formula	space group	case	theory	remark	highest optical phonon frequency at Γ [1/cm]	expt.
LiYPdSi	F4̄3m	-	PET-OMat-S (machine-learned potential)	without LO-TO splitting	348	-
ScZn₂Al₃	P6/mmm	-	PET-OMat-S (machine-learned potential)	without LO-TO splitting	422	-
LaIrAs₂	R3̄m	-	PBEsol	without LO-TO splitting	220	-
CsYTe₂	P3̄m1	-	r2SCAN	without LO-TO splitting	180	-
InSbS3	Cmc21	+2.4% uniaxial strain along [010]	r²SCAN+D3(BJ)	without LO-TO splitting	320	-
Sn₄TiS₄Se₆	P3m1	+2.25% biaxial strain parallel to (0001)	rVV10	without LO-TO splitting	291	-
Hg₃Zn₃Se₄Te₂	Cm	at 1 GPa	r2SCAN	without LO-TO splitting	211	-
K₃H₂Br	P3̄m1	-	LDA	without LO-TO splitting	730	-
ordered ZnS₀.₄Se₀.₆	Imm2	-	Stillinger-Weber (force field)	without LO-TO splitting	440	-
φ-AgIn2	I4/mcm	-	PBEsol	doubtful: the k-mesh, or the interpolation on it, may be too coarse; without LO-TO splitting	173	-
Y₃Ag₄InO₈	R3̄m	-	MACE-MPA-0 (machine-learned potential)	without LO-TO splitting	548	-
Pb₂CdSnTe₄	R3m	uniaxial strain ∥ [0001]: +2%	SevenNet-l3i5 (machine-learned potential)	without LO-TO splitting	120	-
MgAs₂	I4₁22	at 3 GPa	PBEsol	without LO-TO splitting	335	-
Ta3NbAs4S4	Pm	-	r2SCAN	without LO-TO splitting	358	-
ordered Sn₀.₁₂₅Ge₀.₈₇₅	P4̄m2	-	r2SCAN	without LO-TO splitting	278	Sn0.125Ge0.875 (alloy, diamond cubic, biaxially strained, Fd-3m): highest zone-centre phonon 291.1 cm⁻¹ (film, 300 K, Raman spectroscopy)
Hf₂CrN₃	Immm	under biaxial strain of +1.5% in the (001) plane, other dimensions fixed	r2SCAN	without LO-TO splitting	618	-
ScNi₂Pb	Fm3̄m	-	r2SCAN	without LO-TO splitting	223	-
HfMoSn₂S₈	C2/m	+0.75% biaxial strain parallel to (010)	PBEsol	without LO-TO splitting	335	-
In₂AlPSb₂	P3m1	-	PBEsol	without LO-TO splitting	407	-
Cd₂ZnSeTe₂	C222	-	Stillinger-Weber (force field)	doubtful: it relaxed to a cell whose proportions differ from the given one's by over 8%; without LO-TO splitting	239	-
Cu2ZnGeS3Te	Cm	+4.5% shear strain between [001] and [010]	PBEsol	without LO-TO splitting	349	-
ScLa₂Y	I4̄m2	-	HISS	without LO-TO splitting	148	-
MnGaSn	I4mm	-	PBEsol	not the ground state; without LO-TO splitting	225	-
SbGeSi₆	R3	-	PET-OMat-S (machine-learned potential)	without LO-TO splitting	445	-
KRhTe2	P-3m1	-	PET-OMat-S (machine-learned potential)	without LO-TO splitting	190	-
HgSbO₂F	P2₁/m	-	r²SCAN+rVV10	without LO-TO splitting	661	-
3R-WSe₂	-	-	r²SCAN+D3(BJ)	without LO-TO splitting	309	WSe2 (P63/mmc): highest zone-centre phonon 310 cm⁻¹ (resonant Raman scattering)
Sn₅Si₂C	P3m1	at 4 GPa	PBEsol	without LO-TO splitting	706	-
Ba₂SrPbSe₄	P2/m	-	PET-OMat-S (machine-learned potential)	without LO-TO splitting	137	-
Pb₃Hg₃Se₅Te	P3m1	-	SG4	without LO-TO splitting	169	-
Au2CdSnSeSTe2	Cm	-	PBEsol	without LO-TO splitting	271	-
RbAlPH	P6₃mc	-3% biaxial strain parallel to (0001)	LDA	without LO-TO splitting	1695	-